Simulation summary

Crystal, Space group, Functional, R2SCAN gap without the coupling [eV], experiment
Ba2In2O5, Ima2, r2SCAN meta-GGA, 1.40, "optical gap = 2.94 eV (at an unstated temperature, by diffuse reflectance spectroscopy, on a polycrystal)"
ordered Mg0.5Zn0.5Te, Pmn2_1, r2SCAN meta-GGA, 2.36, -
Cu2ZnSiS4, Pc, r2SCAN meta-GGA, 2.13, "Cu2ZnSiS4 (wurtz-stannite, Pmn21): band gap = 3.1 eV (indirect, E parallel to c, extrapolated to 0 K)"
sodium yttrium sulfide (NaYS2), R-3m, r2SCAN meta-GGA, 2.71, "NaYS2 (R-3m): band gap = 4.01 eV (doped, band edge in photoluminescence excitation)"
NaCa2ScTe4, P2/m, r2SCAN meta-GGA, 0.76, -
RbSbSe2, P-1, r2SCAN meta-GGA, 1.76, -
BaSb2B4O12, C2/c, r2SCAN meta-GGA, 4.34, -
Ga4GeS7, Pc, r2SCAN meta-GGA, 2.71, -
PbThP2O8, P-1, r2SCAN meta-GGA, 4.78, -
C10H10Br2Cl6N2Sn, P21/c, r2SCAN meta-GGA, 3.41, -
cesium lithium oxide (CsLiO), Cmce, r2SCAN meta-GGA, 2.95, -
strontium rhodium tantalum oxide (Sr2RhTaO6), Fm-3m, r2SCAN meta-GGA, 1.76, -
AgVO3·H2O, Pnma, r2SCAN meta-GGA, 2.09, -
Cs3TeO4F, P-43m, r2SCAN meta-GGA, 3.84, -
cesium gold iodide (Cs5AuI4), I4/m, r2SCAN meta-GGA, 3.89, -
Fr2LaInBr6, Fm-3m, r2SCAN meta-GGA, 2.82, -
C8H7BF3K, Pca2_1, r2SCAN meta-GGA, 3.41, -
Tl2Hg(SeO3)2, R-3m, r2SCAN meta-GGA, 2.48, -
intermetallic TaMnCoGa, F-43m, r2SCAN meta-GGA, 0.19, -
Li2AcAlO4, I-42m, r2SCAN meta-GGA, 4.97, -
C6H15N3O10P2, P21, r2SCAN meta-GGA, 5.02, -
RbV2O13I3, Ima2, r2SCAN meta-GGA, 1.79, -
silver iodide (AgI4), P1, r2SCAN meta-GGA, 1.12, -
alpha-Li3BN2, -, r2SCAN meta-GGA, 4.02, -